Simulation summary

GGA-PBEsol predicts that Ti4IrRh3As4 (space group P-43m) has a V/N of 17 A^3/atom. r²SCAN+rVV10 predicts that alpha-krypton(II) fluoride has a V/N of 17 A^3/atom. DFT-LDA predicts that Ti2MnIn intermetallic (space group P4/mmm) (at 4 GPa) has an average DOS within approximately ±0.2 eV of the Fermi level of 0.450 states/eV per atom and an average Fermi velocity of 2.582 10⁵ m/s. r²SCAN+rVV10 gives Co3Ru2 intermetallic (space group P4/mmm) an enthalpy of formation of 0.2 eV/atom. WC predicts that PbCr2O5 (space group P21/m) (remark: not the ground state) has a calculated bandgap of 0.0 eV. GGA-PBEsol predicts that TiNi3 intermetallic (space group Pmmn) (remark: without LO-TO splitting) has a highest-frequency Γ mode without LO–TO splitting of 292 1/cm. GGA-PBEsol predicts that Fe2In3 intermetallic (space group P-3m1) has a cell parameter a of 4.435 angstrom, a cell length c of 5.346 angstrom, a density of 8.319 g/cm3, a mean nearest-neighbour (NN) spacing of 2.574 angstrom, a d_min(In–first shell) of 2.562 angstrom and a maximum distance from In to its first-shell neighbors of 3.255 angstrom. HSEsol gives KNaSrCaI6 (space group R3) (+2% uniaxial strain along [11-20], other dimensions held) a calculated direct band gap of 4.842 eV. PET-OMat-S (machine-learned potential) predicts that Al (space group Fm-3m) (+2.25% shear strain between [001] and [110]) has a strain energy of 0.809 meV per atom and a shear stress component of 0.692 GPa. GGA-PBEsol gives lead cadmium tin selenide (Pb2CdSnSe4) (space group Cmmm) a V/N of 26 A^3/atom. PET-OMat-S+D3(BJ) (machine-learned potential) gives C2H6Cl5SeTa (space group Cmc2_1) a V/N of 17 A^3/atom. PET-MAD-S 1.6 (machine-learned potential) gives Y4AsN2Se (space group P2/m) a bulk modulus B of 106 GPa. OFR2 gives Ta2W5 (space group R-3m) an average DOS within approximately ±0.2 eV of the Fermi level of 0.374 states/eV per atom. HSE06 hybrid DFT gives SnVPt2Se8 (space group P2/m) an average DOS within approximately ±0.4 eV of the Fermi level of 0.214 states/eV per atom, a spin polarization around the Fermi energy of 32.76 % and a largest local magnetic moment (spin contribution) of 1.846 Bohr magnetons. vdW-DF2 predicts that CoAu7 (space group I4/mmm) (remark: not the ground state) has an average DOS within approximately ±0.2 eV of the Fermi level of 0.567 states/eV per atom, a spin polarization around the Fermi energy of -49.39 % and a largest local magnetic moment (spin contribution) of 1.619 Bohr magnetons. r²SCANh+SOC gives silver lanthanum gallium oxide (Ag3LaGa2O6) (space group C2/m) (+2% uniaxial strain along [100]) a calculated bandgap of 2.1 eV. MACE-MPA-0 (machine-learned potential) predicts that Ge2ZrTiO6 (space group Pm) has an enthalpy of formation of -2.5 eV/atom. PBEsol+D3 gives elemental nitrogen (N) (space group P-1) (at 1 GPa) a calculated direct band gap of 6.647 eV. When N2 (Pa-3) is measured, the optical gap is 8.5 eV (film, 6 K, VUV absorption). HSE06 hybrid DFT predicts that Bi3SbV4O16 (space group P2) has a calculated bandgap of 3.0 eV. GGA-PBEsol gives beta-WSnO4 a harmonic mean of the directional hole effective masses of 4.312 mₑ. HSE06 hybrid DFT predicts that SrMg2Hg6 intermetallic (space group Immm) (+1.2% biaxial strain in the (001) plane) has a calculated bandgap of 0.0 eV. HSE06 hybrid DFT predicts that Mg2Hf2SnO8 (space group C2/m) has a calculated direct band gap of 5.588 eV. SOGGA gives WNb3S7Te (space group Pm) (at 3 GPa) a calculated bandgap of 0.0 eV. r2SCAN meta-GGA gives dysprosium iron boride (DyFe3B2) (space group P6/mmm) a spin polarization around the Fermi energy of -70.62 % and a largest local magnetic moment (spin contribution) of 4.575 Bohr magnetons. sX-LDA gives C4H4Cl2 (space group P-1) a calculated bandgap of 3.2 eV. PET-MAD-S 1.6 (machine-learned potential) predicts that In9SnBi2 intermetallic (space group P4/mmm) (+1% biaxial strain in the (001) plane) has a V/N of 27 A^3/atom. HSEsol predicts that CaNi2AlGa (space group I-4m2) has a calculated bandgap of 0.0 eV. r2SCAN meta-GGA predicts that Ta4Pd (space group I4/m) has a calculated bandgap of 0.0 eV. HSE06 hybrid DFT predicts that strontium calcium ruthenium oxide (Sr2CaRuO6) (space group I4/m) has a V/N of 13 A^3/atom. BEEF-vdW gives HfMoSn2S8 (space group C2/m) (remark: doubtful: it includes the strain energy of another functional's geometry) an enthalpy of formation of -0.7 eV/atom. PET-OMat-S (machine-learned potential) gives TiO2 (space group P6222) a V/N of 20 A^3/atom. Experimentally, TiO2 (P42/mnm) has a volume of 10.40 Å³/atom (diffraction). GGA-PBEsol gives Mo6CoMn2Ni3 (space group P4mm) an average DOS within approximately ±0.4 eV of the Fermi level of 0.974 states/eV per atom, a spin polarization around the Fermi energy of -6.05 % and a largest local magnetic moment (spin contribution) of 1.882 Bohr magnetons.